Al3InO12Sc4 (space group P-1) by HSE06 → computed band gap 6.39 eV
MgRhY2 (space group P4/mmm) by optB88-vdW → computed band gap 0.00 eV
ordered ZnSe0.25Te0.75 (space group I-42m) by HISS+SOC → computed band gap 2.25 eV
Pt3Si3Ti2Zr (space group P3m1), biaxial ε∥ = -1%, (0001) plane by r2SCAN → computed band gap 1.19 eV
YZr2Ni (space group P4mm) by LDA → computed band gap 0.00 eV
BiCuIn2Se2 (space group I-4m2) by HSE06 → computed band gap 0.00 eV
ordered CaS0.2Te0.8 (space group I-4m2) by LDA → computed band gap 2.49 eV
CdCl6NaSc (space group P3) by DD-RSH-CAM → computed band gap 5.50 eV
O6Ta2Zn (space group P42/mnm), uniaxial [001] strain of +3%, laterally clamped by DD-r2SCANH → computed band gap 4.95 eV; vs experimental value: unstrained O6Ta2Zn (Pbcn): band gap = 4.36 eV
BaAg2Si2 (space group I4/mmm), -2% biaxial strain in the (110) plane by HSE06 → computed band gap 0.00 eV
CuGeSbTe (space group R3m), under +2.4% shear between [0001] and [11-20] by HSE06 → computed band gap 0.00 eV
ordered GaP0.4Sb0.6 (space group R3m) by PBE0-1/3 → computed band gap 1.18 eV; vs experimental value: GaP0.4Sb0.6 (alloy, zinc blende, F-43m): band gap = 1.04 eV (film, 300 K, spectroscopic ellipsometry)
ordered Si0.5Sn0.25Ge0.25 (space group Cc), uniaxial strain ∥ [001]: -2% by HSE06 → computed band gap 0.77 eV
BMgRh3 (space group Pm-3m) by BLYP → computed band gap 0.00 eV
Ga3MgSr (space group I-4m2) by HSE06 → computed band gap 0.00 eV
AlIn2N5Sc2 (space group R-3m) by HSE06 → computed band gap 2.58 eV
HgSTeZn (space group R3m) by PBEsol → computed band gap 0.00 eV
Ag2Cl6NaSc (space group R-3), uniaxial strain ∥ [1-100]: +1% by PBEsol → computed band gap 2.78 eV
PbBrI (space group C2/m) by rVV10 → computed band gap 2.08 eV
AgAsSr (space group P4/nmm) by WC → computed band gap 0.00 eV
Al4AsNP2 (space group Cm) by N12 → computed band gap 0.36 eV
Pd4Pt4Zr (space group Cm) by HSE06 → computed band gap 0.00 eV
WTe3Se8 (space group R-3m), at 1 GPa by HSE06 → computed band gap 0.00 eV
Al2GaN4Sc (space group Pmm2) by HSE06 → computed band gap 3.81 eV
ScZnGaGe (space group Pmmm) by mBEEF → computed band gap 0.00 eV
CaInMg (space group P4/nmm) by HSE06 → computed band gap 0.00 eV
HfV3Si2C6 (space group P3m1) by PBEsol → computed band gap 0.00 eV
InPtRh2 (space group P4/mmm) by N12 → computed band gap 0.00 eV
KPSSe (space group Cc) by LDA → computed band gap 1.55 eV
BaAu2O4 (space group I41/a), -1.2% uniaxial strain along [001] by PBE0 → computed band gap 3.91 eV
B3N2P (space group I-4m2), -1.5% biaxial strain in the (110) plane by DD-r2SCANH → computed band gap 2.25 eV
PbSnO3 (space group R-3) by HSE06 (remark: doubtful: it relaxed to a cell whose proportions differ from the given one's by over 8%) → computed band gap 4.50 eV; vs experimental value: PbSnO3 (Fd-3m): band gap = 2.8 eV (powder, UV-vis diffuse reflectance)